SevenNet-l3i5 (machine-learned potential) predicts that BeZnO2 (space group Pmn21, no. 31) (biaxially strained by -3% in the (001) plane) has an average volume per atom of 9.0 Å^3/atom.
PET-OMat-S (machine-learned potential) predicts that D022 TaNi3 (space group I4/mmm, no. 139) has an average volume per atom of 12.3 Å^3/atom. Experimentally, TaNi3 (I4/mmm) has a volume of 12.26 Å³/atom (diffraction).
DFT (PBE) gives KLaSn2O6 (space group Amm2, no. 38) (biaxially strained by -2% in the (010) plane) a cell length a of 8.101 Å, a b-axis lattice constant of 5.879 Å, a cell parameter along the c axis of 5.679 Å, a density ρ of 6.279 g/cm^3, an average nearest-neighbor distance ⟨dNN⟩ of 2.183 Å and a minimum first-shell distance around K of 2.839 Å.
DFT-LDA gives FeNi2Te4 (space group Fd-3m) a DOS within ~0.4 eV of EF of 0.612 states/eV per atom.
SevenNet-l3i5 (machine-learned potential) predicts that ScGa3O6 (space group Cm, no. 8) has a ΔEf of -2.27 eV per atom.
DFT (PBE) gives Mg2CdPAs (space group P3m1, no. 156) (biaxially strained by +1.2% in the (0001) plane) (remark: without LO-TO splitting) a highest optical phonon frequency at Γ of 275 1/cm.
DFT (PBE) gives SiC (space group Pmm2, no. 25) (remark: without LO-TO splitting) a highest optical phonon frequency at Γ of 898 1/cm. When SiC (3C (zinc blende), F-43m) is measured, the highest zone-centre phonon is 797.5 cm⁻¹ (292 K, FTIR reflectance).
DFT (PBEsol) predicts that MnP-type NiGe (biaxially strained by +2% in the (001) plane) has a cell length a of 5.404 Å, a b-axis lattice constant of 3.529 Å, a cell parameter along the c axis of 5.585 Å, a density ρ of 8.190 g/cm^3, an average nearest-neighbor distance ⟨dNN⟩ of 2.336 Å and a minimum first-shell distance around Ge of 2.336 Å. In the lab, NiGe (Pnma) shows a = 5.381, b = 3.428, c = 5.811 Å (diffraction, on the paper's own axes).
DFT (r2SCAN) gives Nb2W3C2N3 (space group P-6m2, no. 187) (ε_biax = +2% in the (0001) plane, all other strains zero) (remark: doubtful) an energy relative to the unstrained structure of 21.92 meV atom⁻¹.
vdW-DF-cx predicts that CaCuP (space group P63/mmc, no. 194) (biaxially strained by +1% in the (0001) plane) has a DOS within ~0.2 eV of EF of 0.116 states/eV per atom.
DFT (PBEsol) predicts that Mn4Co4CN (space group P4/mmm, no. 123) (pressurized to 1.5 GPa) has a volumetric strain of -0.836 %.
DFT-LDA gives Ti8N5 (space group P-4m2) (remark: doubtful: it includes the strain energy of another functional's geometry) a ΔEf of -1.76 eV per atom.
DFT-LDA predicts that CaTaO3 (space group I4/mcm, no. 140) (same cell size and shape as CaRuO3) has a calculated band-gap energy of 0.00 eV.
DFT (PBEsol) gives α′-FeCo a net magnetic moment μ of 2.26 μB per atom. In the lab, it shows a saturation moment per atom of 2.5 μB (0 K).
r²SCAN+rVV10 predicts that Pb2ScTaO6 (space group Pmm2, no. 25) has an electron effective mass of 0.33 m0.
DFT-LDA predicts that TaNb2VO10 (space group Pm, no. 6) has a direction-averaged hole mass mh (harmonic mean) of 2.248 m0.